Simulation summary

ZrTiMn2Co2 [Pc] by DFT (r2SCAN) (remark: doubtful: it includes the strain energy of another functional's geometry) => energy relative to the P-4m2 order 3.970 meV/atom
TiAu2Al [No. 123] by SevenNet-l3i5 (machine-learned potential) (remark: doubtful: it relaxed to a cell whose proportions differ from the given one's by over 8%) => lowest optical phonon at the zone centre (negative if imaginary) 47.71 cm⁻¹
Mg3Zn3S5Se [No. 1] by SevenNet-l3i5 (machine-learned potential) => formation energy -1.1 eV per atom
tetragonal barium molybdate, under uniaxial strain of +3% in the [100] direction by DD-r²SCANH => computed smallest direct gap 6.990 eV [measured: unstrained BaMoO4 (scheelite, I41/a): optical gap = 4.47 eV (powder, ball-milled 30 min at 850 rpm, crystallite size 27 nm, UV-Vis absorption)]
NiAuAg3In [No. 187], using the NiAuCu3In cell parameters by DFT (LDA) => density of states within about 0.2 eV of the Fermi level 0.331 states/eV per atom
PbGe3 [No. 115], -0.5% isotropic strain within the (110) plane by DFT (PBEsol) => volume 27 Å³ per atom
CoNi3 [Pmmn] by DFT (PBEsol) => volume 10 Å³ per atom
NiAgB2F8 [No. 164] by DFT (PBEsol) => net magnetic moment 0.1 μB per atom
BaCd2Pd [No. 63], using the BaMg2Pd cell parameters by DFT (PBEsol) (remark: doubtful: the k-mesh, or the interpolation on it, may be too coarse) => density of states within about 0.2 eV of the Fermi level 0.480 states/eV per atom
TaPd7 [No. 139] by DFT (LDA) (remark: doubtful: it includes the strain energy of another functional's geometry) => formation energy -0.3 eV per atom
NiPt5Zn4 [No. 123] by MACE-MPA-0 (machine-learned potential) => lowest optical phonon at the zone centre (negative if imaginary) 38.74 cm⁻¹
W3As4 [No. 139], using the W3Si4 cell parameters by DFT (r2SCAN) => density of states within about 0.2 eV of the Fermi level 0.437 states/eV per atom
manganese monogermanide (MnGe) [No. 191], ferromagnetic configuration by AM05 => density of states within about 0.4 eV of the Fermi level 0.734 states/eV per atom, spin polarisation near the Fermi level 13.72 %, largest spin moment on one atom 2.028 μB [measured: MnGe (P213): ordered moment = 1.81 μB (for Mn, in a model of a helix of constant moment, at 1.8 K, by neutron diffraction, on a powder)]
Sb4O2S2TeSe [No. 2], P-1 site ordering, fraction of unlike pairs = 100% by r²SCAN+D3(BJ) => hole mass (harmonic mean over directions) 0.516 m_e, energy relative to the Cm order 1.495 meV/atom
In5Ga2PSb6 [No. 160] by PET-OMat-S (machine-learned potential) => elastic constant C44 17.58 GPa, Poisson's ratio (Hill average) 0.284, Vickers hardness (empirical estimate) 3.025 GPa, longitudinal speed of sound in a polycrystal 3.550 km/s, transverse speed of sound in a polycrystal 1.949 km/s, elastic Debye temperature 201.3 K
Fe2CoPt3 [Cmmm], at 10 GPa by DFT (PBEsol) => volume 13 Å³ per atom
Mn2Fe3Pt3 [R3m] by MACE-MPA-0 (machine-learned potential) => formation energy 0.0 eV per atom
La3Co7Pd2 [No. 166] by DFT (LDA) (remark: doubtful: it includes the strain energy of another functional's geometry) => formation energy -0.1 eV per atom
LaZnGe [No. 194] by SevenNet-l3i5 (machine-learned potential) => formation energy -0.7 eV per atom
silica (SiO2) [No. 182], under uniaxial strain of -0.8% in the [11-20] direction by hybrid DFT (HSE06) => computed smallest direct gap 7.385 eV, median energy of the optical transitions 15.90 eV, energy relative to the unstrained cell 0.397 meV/atom, uniaxial stress, positive in tension -0.584 GPa [measured: unstrained SiO2 (P42/mnm): optical gap = 8.75 eV (single crystal, 290 K, optical absorption threshold)]
LaRu2Zn2C [No. 123] by PET-OMat-S (machine-learned potential) => formation energy -0.3 eV per atom
VMnCoNi [No. 47] by DFT (LDA) => formation energy -0.2 eV per atom
Ti2Mn2Pt2AlGe [No. 115] by hybrid DFT (HSE06) => net magnetic moment 0.1 μB per atom
CoPd2 [No. 63] by LDA (VWN) => density of states within about 0.2 eV of the Fermi level 1.139 states/eV per atom, spin polarisation near the Fermi level -68.82 %, largest spin moment on one atom 1.979 μB
Pt3Se4Te2 [No. 8], pressurized to 3 GPa by rMS-RPBEl => density of states within about 0.2 eV of the Fermi level 0.313 states/eV per atom
U2NiZnSn2 [No. 187] by PET-OMat-S (machine-learned potential) => formation energy -0.1 eV per atom
LiS2 [No. 205] by DFT (LDA) => volume 17 Å³ per atom
WCoNi6 [No. 123] by PET-OMat-S (machine-learned potential) => elastic constant C44 128.6 GPa, Poisson's ratio (Hill average) 0.313, longitudinal speed of sound in a polycrystal 5.552 km/s, transverse speed of sound in a polycrystal 2.895 km/s, elastic Debye temperature 428.3 K
CS14 [R-3m], at 1 GPa by DFT (LDA) => volume 20 Å³ per atom [measured: CS14 (R-3m) at ambient pressure: volume = 25.30 Å³/atom (diffraction)]
Ti6CoPt [No. 139] by AM05 => computed band gap 0.0 eV
Na2TlNbO4 [No. 121], +2% isotropic strain within the (110) plane by DFT (PBEsol) => mean electron effective mass 0.65 electron masses
Mg3Hg2STe4 [No. 160], under uniaxial strain of +3% in the [1-100] direction by hybrid DFT (HSE06) => computed band gap 1.0 eV